First-principles data

According to r2SCAN+rVV10, Sr2BrCl3 in Pn-3m has an atomic volume of 29.3 Å3/atom.

At the DFT-r2SCAN level, scheelite-type EuMoO4 shows a site magnetic moment (max.) of 6.57 Bohr magnetons, a saturation magnetization of 0.98 T, an absolute value of the spin polarization at E_F of 100 % and a min(E_non-FM) − E_FM of 15 meV per magnetic atom.

Measurements on Cr2F5 (C2/c) find a volume of 12.85 Å³/atom (diffraction). At the DFT-r2SCAN level, triclinic Cr2F5 in P-1, No. 2 shows an atomic volume of 13.9 Å3/atom.

According to DFT-PBE, cubic MgCu4In in F-43m, No. 216 has a G of 33 GPa and a Young's modulus (Y) of 89 GPa.